Computed values

Au3NbSe3Te (R3m) by PET-OMAD-S (machine-learned potential) (remark: without LO-TO splitting) → highest Γ-point phonon frequency 268 cm^-1
rhombohedral KNbO3 (R3m), -0.5% biaxial strain in the (10-10) plane by r²SCAN (remark: without LO-TO splitting) → highest Γ-point phonon frequency 594 cm^-1 [measured: unstrained KNbO3 (R3m): highest zone-centre phonon 600 cm⁻¹ (A1(TO) frequency)]
orthorhombic Ga<sub>5</sub>N<sub>4</sub>P (Imm2, #44) by r²SCAN (remark: without LO-TO splitting) → highest Γ-point phonon frequency 669 cm^-1
delafossite AgAlO<sub>2</sub> (R-3m, #166), 3 GPa by GGA-PBEsol (remark: without LO-TO splitting) → highest Γ-point phonon frequency 710 cm^-1 [measured: AgAlO2 (3-layer polytype, R-3m) at ambient pressure: highest zone-centre phonon 711 cm⁻¹ (powder, Raman)]
tungstenite (WS<sub>2</sub>) (P6<sub>3</sub>/mmc, #194), shear strain of +6.75% between the [0001] and [1-100] directions by rev-vdW-DF2 (remark: without LO-TO splitting) → highest Γ-point phonon frequency 434 cm^-1 [measured: unstrained WS2 (P63/mmc): highest zone-centre phonon 438.3 cm⁻¹ (powder, 300 K, infrared reflectance)]
cubic LaAgCu<sub>4</sub> (F-43m, #216) by GGA-PBEsol (remark: without LO-TO splitting) → highest Γ-point phonon frequency 251 cm^-1
orthorhombic ordered Al<sub>1.5</sub>Ga<sub>0.5</sub>SbBi (Fmm2, #42) by PET-OMat-S (machine-learned potential) (remark: without LO-TO splitting) → highest Γ-point phonon frequency 304 cm^-1
MgPb2Se3 (P-3m1) by HSE (remark: without LO-TO splitting) → highest Γ-point phonon frequency 231 cm^-1